Simulation summary

PdCa₇Sr₈O₁₆ [P1̄, #2] was studied in DFT (r2SCAN), where its formation enthalpy equals -2.85 eV per atom.
Within DFT (r2SCAN), BaYPt4 [F-43m] is found to have a V/N of 19.9 Å^3/atom.
Within DFT (r2SCAN), Ba₈Cd₈O₁₇ [P1, #1] (treated as non-magnetic) is found to have a mass per unit volume of 6.78 g/cm3 and an E_coh of 4.19 eV per atom.
Rb4BeNb2Te8 [P-1] was studied in r²SCAN+rVV10, with faces that a learned potential relaxed and DFT didn't, where its 5 nm particle formation energy from slabs optimized with a machine learning potential rather than DFT equals -0.722 eV per atom.
The (100) facet of CoAgSbTe₃ [P2₁, #4] (treated as non-magnetic) was studied in r²SCAN+rVV10, where its vacuum work function equals 4.75 eV.
Measurements on MoLi2O4 (R-3) find a volume of 13.49 Å³/atom (150 K, diffraction). Within hybrid DFT (HSE06), phenakite-type MoLi₂O₄ is found to have a V/N of 13.6 Å^3/atom.
VSc₄C₄ [C2/m, #12] was studied in DFT (r2SCAN), where its V/N equals 13.2 Å^3/atom.
Within hybrid DFT (HSE06), Cu₂CaO₄ [Fmmm, #69] is found to have a computed Eg^dir of 2.65 eV.
O in an interstitial position in Ru₈Ti₅Ge₃ [Pm3̄m, #221] was studied in DFT (r2SCAN), where its binding energy of a single interstitial O atom equals 0.84 eV, its volume change on inserting one O atom equals 9.8 Å3 and its O-induced change in net cell magnetic moment (one atom added) equals 0.00 μ_B.
LiNbO3-type ZnGeO3 [R3c] was studied in hybrid DFT (HSE06), where its computed band-gap energy equals 3.68 eV.
VCo3Si6 [P-4c2] was studied in DFT (r2SCAN), where its mass per unit volume equals 5.34 g/cm3, its energy relative to competing phases equals 297 meV atom⁻¹, its E_coh equals 4.84 eV per atom and its density of states at the Fermi level equals 0.27 per eV per atom.
Within DFT (r2SCAN), the (311) facet of Re₃Nb₂Ta [Cmmm, #65] is found to have a vacuum work function of 4.69 eV.
Within DFT (r2SCAN), WCu₂O₄ [C2, #5] is found to have a shear elastic modulus of 33 GPa and an E of 85 GPa.
Within DFT (r2SCAN), Pr₂Ge₂O₇ [Fd3̄m, #227] is found to have a V/N of 12.2 Å^3/atom.
Mn3O2(TeO3)2 [C2] was studied in r²SCAN+U+rVV10, where its E_exfol equals 34.6 meV/Å^2 and its exfoliation energy excluding the vdW contribution equals 16.9 meV/Å^2.
Within r²SCAN+rVV10, BeMgC [P4/nmm, #129] is found to have a shear elastic modulus of 121 GPa and an E of 284 GPa.
Ti₂BaRb₂O₆ [I4/mmm, #139] was studied in DFT (r2SCAN), where its V/N equals 16.0 Å^3/atom.
Within r²SCAN+U+rVV10, Co₉ReO₂₁H₁₇ [P3m1, #156] is found to have a mass per unit volume of 3.18 g/cm3 and an energy relative to competing phases of 32 meV atom⁻¹.
Within hybrid DFT (HSE06), BiCsO₂ [C2/c, #15] is found to have a computed band-gap energy of 3.35 eV.
Ti₂HfSr₂Cs₂O₈F₂ [Fmm2, #42] was studied in r²SCAN+rVV10, where its computed band-gap energy equals 3.21 eV.
Within r²SCAN+rVV10, BiLiO₃ [R3̄, #148] is found to have a V/N of 12.2 Å^3/atom.
As measured, Ni2GeO4 (spinel, Fd-3m) has an ordered moment of 2.2 μB (for Ni, neutron diffraction). Ni2GeO4 [Pnma] was studied in r²SCAN+U, where its maximum local moment m_max equals 1.71 μ_B, its magnetic polarization J equals 0.00 T and its energy change from FM to the most stable non-FM ordering equals -10 meV per magnetic atom.
Within DFT (r2SCAN), TlTiTaO5 [Pnma] is found to have a V/N of 14.5 Å^3/atom.
TlS [Immm] was studied in r²SCAN+rVV10, where its magnetic moment equals 0.00 Bohr magnetons per atom.